DFT results

Within GGA-PBEsol, monoclinic HfZr2VN4 [Cm] is found to have a mean density of states in a window of roughly ±0.4 eV centred on E_F of 0.407 states/eV per atom and a maximum spin magnetic moment on a single atom of 0.934 Bohr magnetons.
Within GGA-PBEsol, monoclinic H4MnO2Cl2 [C2/m] (uniaxial [001] strain of -3%) (remark: not the ground state) is found to have a V/N of 12.5 Å³ per atom. Experimentally, unstrained H4MnO2Cl2 (C2/m) has a volume of 13.22 Å³/atom (diffraction).
Within LDA, trigonal MoSn4S10 [P-3m1] is found to have a mean density of states in a window of roughly ±0.4 eV centred on E_F of 0.201 states/eV per atom.
C6H6N2O2Te [P-1] (at 0.5 GPa) was studied in r²SCAN+D3(BJ), where its lowest optical phonon frequency at Γ (imaginary shown as negative) equals 36.01 cm⁻¹.